With mTASK, we obtain for Cu12Sb4S13 in I-43m (on the r2SCAN structure) a theoretical band gap of 0.00 eV.

Calculations on C54 TiSi2 in Fddd with optB86b-vdW yield a mean atomic volume of 14.1 Å3/atom. As measured, it has a volume of 14.14 Å³/atom (diffraction).

Calculations on FeSiO3 orthopyroxene with PBE+U yield a formation energy of -2.49 eV atom⁻¹. Experiment gives it a formation enthalpy of -2388.8 kJ/mol for Fe2Si2O6 (ferrosilite, 298 K).

Calculations on spinel Na2WO4 with revPBE+D3 yield a mean atomic volume of 13.7 Å3/atom. As measured, it has a volume of 13.59 Å³/atom (298 K, diffraction).

With PBE, we obtain for α-Zn3P2 in P42/nmc a formation energy of -0.21 eV atom⁻¹. In the lab, it shows a formation enthalpy of -39.5 kcal/mol (tetragonal, 298 K, from red phosphorus).

Calculations on chalcopyrite CdGeP2 in I-42d with r2SCAN+D3 yield a total (electronic + ionic) dielectric constant of 13.0. When CdGeP2 (I-42d) is measured, the static permittivity is 12.02 (chalcopyrite).

With RPBE, we obtain for Cs1 Cu1 S6 in P-1 (remark: it relaxed far from the starting structure) a unit-cell edge length a of 8.273 Å, a lattice parameter b of 12.331 Å, a c of 11.716 Å, an α of 74.90 deg, a crystallographic angle β of 81.18 deg and an angle between the a and b axes of 77.54 deg.

With r2SCAN+rVV10, we obtain for wurtzite-derived BeSiN2 a mean atomic volume of 8.3 Å3/atom. In the lab, it shows a volume of 8.36 Å³/atom (diffraction).

Calculations on rocksalt YS with PBEsol yield a longitudinal wave velocity vl of 5.83 km s⁻¹, a shear-wave speed of 3.11 km s⁻¹ and a Debye temperature (ΘD) of 353 K. As measured, YS (Fm-3m) has a longitudinal speed of sound of 5.794 km/s (single crystal, isotropic average of ultrasonic single-crystal elastic constants), a transverse speed of sound of 3181 m/s (NaCl type, polycrystal) and a Debye temperature of 387 K (NaCl structure, from elastic constants, from measured elastic constants).

With PBE+D3, we obtain for pyrite-type MnSe2 in Pa-3 (remark: D3 may have made this false) a formation energy of -0.44 eV atom⁻¹. Experiment gives it a formation enthalpy of -40 kcal/mol.

Calculations on Ag3 Cu1 S2 in I41/amd with r2SCAN yield a theoretical minimum vertical gap between the valence and conduction bands of 0.48 eV. Measurements on it find a band gap of 1.05 eV (jalpaite, 298 K, direct).

With rev-vdW-DF2, we obtain for chalcopyrite AgAlS2 a formation energy of -0.81 eV atom⁻¹.

With HSEsol, we obtain for layered LiCoO2 (remark: the highest of several in any direction) a LO phonon frequency at Γ of 754 1/cm.

With LDA, we obtain for Li1 N3 in C2/m an elastic stiffness coefficient c33 of 165 GPa, an elastic stiffness coefficient c44 of 10.2 GPa and an elastic stiffness coefficient c66 of 27.2 GPa.

With r2SCAN+D4, we obtain for Co1 Ge3 La1 in I4mm a longitudinal wave velocity vl of 5.00 km s⁻¹, a shear-wave speed of 2.86 km s⁻¹ and a Debye temperature (ΘD) of 358 K.

With RPBE, we obtain for portlandite (Ca(OH)2) a B0 of 14 GPa. In the lab, it shows a bulk modulus of 32.2 GPa (single crystal, Brillouin scattering).

Calculations on isoferroplatinum (FePt3) with r2SCAN+D4 (remark: in its own antiferromagnetic order) yield a magnetic moment per atom of 0.00 μB per atom. In experiments on FePt3 (disordered fcc, Fm-3m), the saturation moment per atom is 1 μB (disordered by cold working, low temperature).

Calculations on Br1 La1 O1 in P4/nmm with SCAN yield a formation energy of -3.32 eV atom⁻¹.

Calculations on ZnIn2Te4 in I-4 with rev-vdW-DF2 yield a unit-cell edge length a of 6.180 Å and a c of 12.379 Å. As measured, it has a = 6.122, c = 12.24 Å (defect chalcopyrite, 298 K).

Calculations on Mo5Ge3 in P63/mcm with HSE06+D3 yield a unit-cell edge length a of 7.311 Å and a c of 5.007 Å.

With RPBE, we obtain for BeI2 in I41/acd (remark: it relaxed far from the starting structure) a unit-cell edge length a of 14.047 Å and a c of 21.576 Å. When BeI2 (I41/acd) is measured, a = 12.19, c = 21.325 Å (diffraction).

With HSE06+D3, we obtain for Al1 O3 Sm1 in Pnma (remark: 4f levels left out) a theoretical band gap of 6.24 eV.

Calculations on α-MoO3 in Pnma with PBEsol yield a unit-cell edge length a of 15.550 Å, a lattice parameter b of 3.679 Å and a c of 3.869 Å. In experiments on it, a = 13.867, b = 3.695, c = 3.957 Å (orthorhombic alpha-MoO3, powder, the setting, XRD Rietveld refinement, on the paper's own axes).

With PBE+D3, we obtain for cubic AlP a unit-cell edge length a of 5.453 Å. Experiment gives it a = 5.451 Å (sphalerite, 298 K).

With HSE06+D3, we obtain for B2 CsCl a unit-cell edge length a of 4.069 Å. Experimentally, it has a = 4.11 Å (CsCl type).

With QSGW with the vertex, we obtain for cristobalite-type BPO4 (on the r2SCAN structure) a theoretical band gap of 11.77 eV.

With PBE, we obtain for Sr-åkermanite (Sr2MgSi2O7) in P-421m a unit-cell edge length a of 8.090 Å and a c of 5.221 Å. Measurements on it find a = 8.011, c = 5.164 Å (295 K, powder XRD).

Calculations on tetragonal BiOCl in P4/nmm with PBE0 (remark: the highest polar mode's) yield a long-wavelength transverse optical (TO) phonon frequency of 508 1/cm.

Calculations on CeRu2Si2 in I4/mmm with BEEF-vdW yield a unit-cell edge length a of 4.211 Å and a c of 9.712 Å. As measured, it has a = 4.185, c = 9.794 Å (diffraction).

With r2SCAN, harmonic, we obtain for ZnAl2O4 spinel in Fd-3m (remark: without LO-TO splitting) a top zone-centre optical mode of 781 1/cm. When it is measured, the highest zone-centre phonon is 758 cm⁻¹ (single crystal, Raman).

Calculations on 2H-MoSe2 with r2SCAN+D4 yield a theoretical minimum vertical gap between the valence and conduction bands of 1.41 eV. Measurements on it find a smallest direct gap of 1.69 eV (2H, single crystal, 77 K, A exciton series limit, E perpendicular to c, exciton absorption series).

With DD-RSH-CAM with spin-orbit coupling, we obtain for BaCu2GeS4 in P3121 (on the r2SCAN structure) a theoretical band gap of 3.06 eV. When it is measured, the band gap is 2.47 eV (powder).